A sheet of MoReS4 (space group C2/m) (1 ML) was studied in PET-MAD-S 1.6 (machine-learned potential) (remark: doubtful: it includes the strain energy of another functional's geometry), where its formation enthalpy equals -0.68 eV/atom.
ordered Sn0.2Ge0.8Se0.4Te0.6 (space group Cm) was studied in PBEsol, where its formation enthalpy equals -0.18 eV/atom.
Within PBE, WSi3C4 (space group P3m1) is found to have a formation enthalpy of -0.03 eV/atom.
Mg2Cd6S3Se5 (space group Cm) was studied in LDA, where its formation enthalpy equals -0.77 eV/atom.
A sheet of Bi5Sb3S6Se6 was studied in PET-OMat-S (machine-learned potential) (remark: doubtful: it includes the strain energy of another functional's geometry), where its formation enthalpy equals -0.29 eV/atom.
Within PW91, ordered Na0.5Li0.5Ta0.5Nb0.5O3 (space group C2) (remark: doubtful: it includes the strain energy of another functional's geometry) is found to have a formation enthalpy of -2.63 eV/atom.
K4PbI6 (space group Pbam) was studied in PBE (remark: doubtful: it includes the strain energy of another functional's geometry), where its formation enthalpy equals -1.35 eV/atom.
Within PBE, ordered Ge0.25Sn0.5Si0.25O2 (space group Pmmm) is found to have a formation enthalpy of -1.77 eV/atom.
ordered Rb0.5K0.5Sn4P3O12 (space group R3) was studied in PBEsol, where its formation enthalpy equals -1.92 eV/atom.
Within PBEsol+D3(BJ), 4H-tin(IV) sulfide (space group P63mc) is found to have a formation enthalpy of -0.61 eV/atom. As measured, SnS2 (P-3m1) has a formation enthalpy of -0.578 eV/atom (298 K).
B2 potassium chloride (space group Pm-3m) was studied in PBEsol, where its formation enthalpy equals -1.95 eV/atom. In experiments on KCl (NaCl type, Fm-3m), the formation enthalpy is -436 kJ/mol.
Si3CGe2 (space group P3m1) was studied in PET-OMat-S (machine-learned potential), where its formation enthalpy equals 0.32 eV/atom.
Within rSCAN, ordered AlAs0.375P0.125Sb0.5 (space group R3m) (remark: doubtful: it includes the strain energy of another functional's geometry) is found to have a formation enthalpy of -0.41 eV/atom.
LiSbTe2 (space group P-3m1) was studied in PBE (remark: doubtful: it includes the strain energy of another functional's geometry), where its formation enthalpy equals -0.43 eV/atom.
Ga7AsP3Sb3 (space group R3) was studied in PET-OMAD-S (machine-learned potential), where its formation enthalpy equals -0.24 eV/atom.
Within PET-OMAD-S (machine-learned potential), Ca4InAuN2 (space group Amm2) is found to have a formation enthalpy of -0.79 eV/atom.
InGaAlSb3 (space group Imm2) was studied in PET-MAD-S 1.6+D3(BJ) (machine-learned potential), where its formation enthalpy equals -0.20 eV/atom.
CdAlGaS4 (space group I-4) was studied in PBEsol, where its formation enthalpy equals -0.84 eV/atom.
ZnZr2NiIn (space group Cmmm) was studied in SevenNet-l3i5 (machine-learned potential), where its formation enthalpy equals -0.39 eV/atom.
Within LDA, TaNbWC3 (space group I4mm) is found to have a formation enthalpy of -0.40 eV/atom.
Within r²SCAN+D3(BJ), a sheet of In3GaSe3S (space group Pm) (1 layer) is found to have a formation enthalpy of -0.63 eV/atom.
Within PET-MAD-S 1.6 (machine-learned potential), AgCd (space group P-6m2) is found to have a formation enthalpy of -0.06 eV/atom. Experiment gives AgCd (Pm-3m) a formation enthalpy of -18 kJ/mol.
HfMn5As4 (space group Cm) was studied in PBE (remark: doubtful: it includes the strain energy of another functional's geometry), where its formation enthalpy equals -0.29 eV/atom.
Within r²SCAN, TiCrCN (space group R3m) (remark: not the ground state; doubtful: it includes the strain energy of another functional's geometry) is found to have a formation enthalpy of -0.92 eV/atom.
Within PBEsol, antifluorite rubidium selenide (space group Fm-3m) is found to have a formation enthalpy of -1.06 eV/atom.
BiSbCr2O6 (space group R3) was studied in PBE, where its formation enthalpy equals -1.41 eV/atom.
Cd8SSeTe6 (space group Pmm2) was studied in MACE-MPA-0+D3(BJ) (machine-learned potential), where its formation enthalpy equals -0.41 eV/atom.
Within LDA, chalcopyrite magnesium silicon nitride (space group I-42d) is found to have a formation enthalpy of -1.47 eV/atom.
Within PBEsol+D3(BJ), ordered In0.5Ga0.5Se (space group P-3m1) (remark: doubtful: it includes the strain energy of another functional's geometry) is found to have a formation enthalpy of -0.48 eV/atom.
Hf5ZrN6 (space group C2/m) was studied in PBEsol (remark: doubtful: it includes the strain energy of another functional's geometry), where its formation enthalpy equals -2.16 eV/atom.
Within MACE-MPA-0 (machine-learned potential), TaSnS3Se (space group Pm) (remark: doubtful: it includes the strain energy of another functional's geometry) is found to have a formation enthalpy of -0.64 eV/atom.
ordered Na1.5Li0.5CO3 (space group Cm) was studied in PBE, where its formation enthalpy equals -1.76 eV/atom.